In2PdF5 (space group P4/mmm) (+2% biaxial strain in the (001) plane) was studied in r²SCAN, where its out-of-plane strain ε⊥ for the (001) orientation equals -0.535 %. Within PBEsol, ordered Cs1.5Na0.5AuSb (space group Pm) is found to have an atomic volume of 37 Å^3/atom. Within AM05, CuRu2Hf (space group P4/mmm) (at 12 GPa) is found to have a mean density of states in a window of roughly ±0.2 eV centred on EF of 1.097 states/eV per atom. VHfNbS6 (space group R3) was studied in LDA, where its mean density of states in a window of roughly ±0.2 eV centred on EF equals 0.580 states/eV per atom, its electron spin polarization in an energy window around EF equals 40.72 % and its maximum atom-resolved spin moment equals 1.000 Bohr magnetons. CsRbNaYCl6 (space group F-43m) was studied in PBEsol, where its CBM effective mass equals 1.38 mₑ. Within r²SCAN, ordered YSc0.5In0.5N2 (space group Fmmm) is found to have an energy relative to the ordered Pmmm structure of -20.45 meV atom⁻¹. Within r²SCAN, Cd3SSe2 (space group P3m1) is found to have a ΔHf of -0.8 eV atom⁻¹. Within PBEsol, Bi3Ba6N2 (space group I4/mmm) is found to have a ΔHf of -0.7 eV atom⁻¹. Within r²SCAN, ordered Ag2In0.5Ga0.5 (space group Cmcm) is found to have a distance from Ga to its farthest first-shell neighbor of 2.938 Å. Within r²SCAN, Ba4P2S (space group Fd-3m) is found to have a ΔHf of -1.5 eV atom⁻¹. C5H3ClN2O2 (space group P1) was studied in r²SCAN+D3(BJ), where its b equals 5.804 Å, its c-axis lattice parameter equals 6.999 Å, its crystallographic density Dx equals 1.802 g/cm3, its mean nearest-neighbour distance equals 1.226 Å, its minimum first-shell coordination distance d_min of N equals 1.225 Å and its distance from N to its farthest first-shell neighbor equals 1.330 Å. As measured, it has a = 3.76, b = 5.864, c = 7.019 Å (single crystal, 100 K, single-crystal X-ray diffraction, on the paper's own axes). Within r²SCAN, BSeS (space group P-1) (remark: doubtful: it includes the strain energy of another functional's geometry) is found to have a ΔHf of -0.3 eV atom⁻¹.